We ran DFT (r2SCAN) on AlIrF6 in R-3, #148 and found that its formation enthalpy is -2.67 eV atom⁻¹.

We ran RPA@r2SCAN on PbB2Te4 in I422, #97 (remark: doubtful: it includes the strain energy of another functional's geometry) and found that its formation enthalpy is 0.05 eV atom⁻¹.

When USi2 in I41/amd is calculated with hybrid DFT (HSE06), the formation enthalpy is -0.32 eV atom⁻¹. When it is measured, the formation enthalpy is -131 kJ/mol (direct-reaction calorimetry).

When Nb6SrO16 in Amm2, #38 is calculated with DFT (r2SCAN), the formation enthalpy is -2.97 eV atom⁻¹.

When ZnS in P3m1 is calculated with hybrid DFT (HSE06), the formation enthalpy is -0.95 eV atom⁻¹. Measurements on ZnS (phase not stated) find a formation enthalpy of -201 kJ/mol (298 K).

When KCsSe in P4/nmm, #129 is calculated with SCAN, the formation enthalpy is -1.28 eV atom⁻¹.

When Ta2TiGe2 in P4/mbm, #127 is calculated with SCAN, the formation enthalpy is -0.48 eV atom⁻¹.

We ran PET-MAD-S 1.6 (machine-learned potential) on AuAgCs2S2 in P-6m2, #187 and found that its formation enthalpy is -0.77 eV atom⁻¹.

When AlZr2O in P63/mmc, #194 is calculated with r2SCAN+rVV10, the formation enthalpy is -1.58 eV atom⁻¹.

When PbMgK2I6 in Fm-3m, #225 is calculated with hybrid DFT (HSE06), the formation enthalpy is -1.20 eV atom⁻¹.

When PbSi5 in Fmm2, #42 is calculated with vdW-DF-cx (remark: doubtful: it includes the strain energy of another functional's geometry), the formation enthalpy is 0.31 eV atom⁻¹.

We ran DFT-PBEsol on Al3Ga3In2As8 in P3m1, #156 (P3m1 atomic arrangement with 0% mixed pairs) and found that its formation enthalpy is -0.30 eV atom⁻¹.

We ran r2SCAN+rVV10 on ZrTiS2Se2 in P-3m1, #164 and found that its formation enthalpy is -1.53 eV atom⁻¹.

We ran RPA@PBEsol on MgNa2H4 in I4/mmm, #139 (remark: doubtful: it includes the strain energy of another functional's geometry) and found that its formation enthalpy is -0.27 eV atom⁻¹.

We ran r2SCAN+D3(BJ) on ordered GaTe0.5Se0.5 in P63mc, #186 and found that its formation enthalpy is -0.52 eV atom⁻¹.

When Ti2WAl in P4/mmm is calculated with DFT (LDA), the formation enthalpy is -0.31 eV atom⁻¹.